At the the RPA on formation and cohesion (on r²SCAN's orbitals) level, Fe9Co7 in Pm-3m shows a RPA cohesive energy of 4.33 eV per atom. According to r²SCAN, harmonic, C49 TiSi2 in Cmcm has a softest optical mode frequency at the Γ point (r2SCAN, negative for an unstable mode) of 200 cm^-1, a highest optical phonon frequency at the Gamma point calculated with r2SCAN without LO/TO splitting of 474 cm^-1, a r2SCAN minimum phonon frequency ω_min over cell-doubling modes (< 0 if imaginary) of 122 cm^-1, a largest-magnitude imaginary frequency in the r2SCAN phonon spectrum (shown as negative, 0 if none) of 0 cm^-1, a highest phonon frequency calculated with r2SCAN of 474 cm^-1 and a ⟨ωph⟩ (r2SCAN) of 295 cm^-1. According to r2SCAN meta-GGA, Ta5Sr3O15 in #127 has a ΔEf of -3.2 eV per atom. At the r2SCAN meta-GGA level, BaAgSF in P4/nmm shows a ΔEf of -2.3 eV per atom. At the r²SCAN+rVV10 level, the (100) facet of SiPN3 in #4 shows a surface formation energy of 1.9 J/m². According to r²SCAN+rVV10, D019 Ir3W has a V/N of 14 Å^3/atom. Experiment gives it a volume of 14.35 Å³/atom (diffraction). At the HSE06 hybrid DFT level, AgRb2As in #63 shows a calculated min. direct gap of 1.70 eV. At the r2SCAN meta-GGA level, tuite (Ca3P2O8) shows a calculated bandgap of 6.3 eV. At the PBEsol+DMFT at 600 K with a fixed double counting level, TiTe4 in #124 shows a magnetic-ion character at the poorer band edge in DMFT, set to 0 if gapless or if a wide band determines the gap of 0.00 %. According to r²SCAN+DMFT at 600 K with a fixed double counting, paramagnetic, TiSe in Pnma has a calculated paramagnetic-phase band gap from dynamical mean-field theory of 0.0 eV, a DMFT quasiparticle mass enhancement m*/mb of 1.38, an instantaneous on-site magnetic moment m_inst (DMFT) of 1.599 Bohr magnetons and a long-time local moment from DMFT of 0.22 Bohr magnetons. At the r2SCAN meta-GGA level, ScPtGa in Pnma shows a ΔEf of -1.2 eV per atom. According to r²SCAN+rVV10, the (021) facet of Tl4SI2 in #55 has a surface formation energy of 0.2 J/m². At the r²SCAN+rVV10 level, CaCd2As2 in P-3m1 shows a crystal density of 5.78 g/cm3, a decomposition energy ΔEd (compound minus competing phases) of -87 meV atom⁻¹ and an atomisation energy per atom of 2.94 eV per atom. Experimentally, it has a density of 5.74 g/cm³ (CaAl2Si2 type, X-ray density, X-ray diffraction). According to HSE06 hybrid DFT, K2S3O6 in Pnma has a calculated min. direct gap of 5.07 eV. According to r2SCAN meta-GGA, GaCo5Mn6 in #65 has a maximum local magnetic moment of 3.30 Bohr magnetons, a spontaneous magnetization of 2.15 T, an absolute value of the spin polarization at EF of 48 % and an E(lowest non-FM order) − E(FM) of 71 meV per magnetic atom. According to r2SCAN meta-GGA, Ni3Sr4O9 in #150 (remark: the magnetic order is undecided) has a net magnetic moment μ of 0.0 Bohr magnetons per atom. At the r2SCAN meta-GGA level, rhombohedral Bi shows a ΔEf of 0.0 eV per atom. At the r²SCAN with spin-orbit coupling in second variation level, ZnNi15Fe4 in #123 shows a r2SCAN orbital moment on the atom with the largest magnetic moment of 0.044 Bohr magnetons. At the r2SCAN meta-GGA level, TcSr2O4 in #139 shows a calculated bandgap of 1.5 eV. According to r²SCAN+U, CrO2 in #62 has a maximum local magnetic moment of 1.88 Bohr magnetons, a spontaneous magnetization of 0.75 T, an absolute value of the spin polarization at EF of 100 % and an E(lowest non-FM order) − E(FM) of 68 meV per magnetic atom. Measurements on CrO2 (P42/mnm) find a saturation magnetisation of 0.647 T (298 K). According to r2SCAN meta-GGA, Ba2HBr2F in #129 has a crystal density of 4.93 g/cm3, a decomposition energy ΔEd (compound minus competing phases) of 0 meV atom⁻¹ and an atomisation energy per atom of 4.21 eV per atom. At the r²SCAN+U level, CoNiPr2O6 in #14 (remark: 4f moments left out) shows a net magnetic moment μ of 0.3 Bohr magnetons per atom. At the AFQMC on cohesion (with the RPA's size correction) level, RbGeI3 in Pm-3m shows an AFQMC atomization energy per atom of 2.598 eV per atom and a proportion of the cohesion energy arising from correlation effects of 46 %. According to r²SCAN+U, TaTiO4 in #109 has a V/N of 11 Å^3/atom. At the HSE06 hybrid DFT level, AsP in #160 shows a calculated min. direct gap of 2.50 eV. Measurements on AsP (alloy, Cmce) find a band gap of 0.23 eV (FTIR absorption). At the AFQMC on cohesion (with the RPA's size correction) level, NaBaTeF in P4/nmm shows an AFQMC atomization energy per atom of 4.039 eV per atom and a proportion of the cohesion energy arising from correlation effects of 28 %. According to r²SCAN+rVV10, Ba4SbAsO in #107 has a ΔEf of -1.8 eV per atom. At the PBEsol+DMFT at 600 K with a fixed double counting level, Cu2Cr3SbS8 in R-3m shows a magnetic-ion character at the poorer band edge in DMFT, set to 0 if gapless or if a wide band determines the gap of 0.00 %. According to r²SCAN+rVV10, ordered ZnTe0.8S0.2 in #156 has a crystal density of 5.48 g/cm3, a decomposition energy ΔEd (compound minus competing phases) of 53 meV atom⁻¹ and an atomisation energy per atom of 2.72 eV per atom. According to r²SCAN+rVV10, NiTaTe5 in #63 has a V/N of 27 Å^3/atom. According to r2SCAN meta-GGA, ThMo2Si2C in P4/mmm has a bulk modulus B of 199 GPa. At the AFQMC on cohesion (against r²SCAN) level, thortveitite-type Ca2As2O7 in C2/m shows a cohesive energy correction ΔE_coh from AFQMC of -0.02 eV per atom.